First-principles data

crystal & space group & case & functional & remark & result & expt. \\
\hline
tetragonal FeCoPd$_4$ intermetallic & No. 123 & (101) face, 10.5-Å-thick slab & PET-OMat-S (machine-learned potential) & - & surface formation energy 1.82 J/m2 & - \\
orthorhombic TiCoAl intermetallic & No. 63 & - & DFT (LDA) & - & density of states N(E) averaged over approximately E$_F$ ± 0.2 eV 0.740 states/eV per atom & - \\
hexagonal Mn$_3$Ru$_3$ZnP$_4$ (manganese ruthenium zinc phosphide) & No. 187 & Se$_{\mathrm{P}}$ center (9-fold site), 1 out of 12 & r²SCAN+rVV10 & - & substitutional energy 2.22 eV & - \\
tetragonal CaFeC (calcium iron carbide) & No. 129 & (101) face, 12.6-Å-thick slab & DFT-HSE06 & - & density of states N(E) averaged over approximately E$_F$ ± 0.2 eV 0.316 states/eV per atom & - \\
orthorhombic CaLaNiCu intermetallic & No. 38 & - & HSEsol & - & density of states N(E) averaged over approximately E$_F$ ± 0.2 eV 0.624 states/eV per atom; average v$_F$ 4.235 10⁵ m/s & - \\
Cu2Sb2Se5 & - & neutral Se vacancy (next to 2 Cu) in a sheet, 36-atom cell & DFT-PBEsol & - & WF 5.31 eV & - \\
monoclinic Ba$_2$CuSi$_2$O$_7$ & - & Ar$_{\mathrm{i}}^{0}$ center, 24 atoms/cell & DFT-r2SCAN & doubtful: two programs disagree under PBEsol & net spin magnetic moment per cell 2 μ_B; largest local magnetic moment (spin contribution) 0.673 μ_B & - \\
orthorhombic Sr$_3$Sn$_2$O$_7$ (strontium tin oxide) & No. 63 & - & DFT-r2SCAN & - & lattice parameter along the a axis 20.54 angstrom; length of lattice vector b 5.798 angstrom; lattice parameter c 5.722 angstrom & a = 20.688, b = 5.736, c = 5.71 Å (diffraction, on the paper's own axes) \\